DFT results

DFT (r2SCAN) run on SrNiGe2 (Cmcm) finished: mean atomic volume = 19.7 Å³ per atom
hybrid DFT (HSE06) run on HfPS (C2/m) finished: mean atomic volume = 17.3 Å³ per atom
DFT (r2SCAN) run on ZnSO4 (I-4) finished: mean atomic volume = 14.9 Å³ per atom; vs expt.: ZnSO4 (Pnma): volume 11.55 Å³/atom (diffraction)
hybrid DFT (HSE06) run on MgMnTi2O6 (R3) finished: mean atomic volume = 10.5 Å³ per atom